Calculated properties

Crystal, Space group, Functional, V/N [Å³/atom], measured
LuYO3, No. 156, CHGNet 0.3.0 (machine-learned potential), 13.3, -
vacancy-ordered double perovskite Cs2SnCl6, No. 225, DFT-PBEsol, 30.8, volume = 30.97 Å³/atom (diffraction)
ordered In0.5Ga0.5Se, No. 160, PET-MAD-S 1.6+D3(BJ) (machine-learned potential), 26.8, -
LiAg, P4/mmm, LAK, 17.2, LiAg (Pm-3m): volume = 15.90 Å³/atom (diffraction)
SnSiGe2O8, P2/m, rigid-ion Morse (force field), 9.7, -
ordered Hg0.75Mg0.125Zn0.125S0.75Se0.25, No. 8, DFT (r2SCAN), 25.6, -
GeS, R3m, DFT-PBEsol, 19.2, GeS (Pnma): volume = 20.48 Å³/atom (diffraction)
ordered Rb0.5K0.5WO3, No. 225, DFT-PBEsol, 12.2, -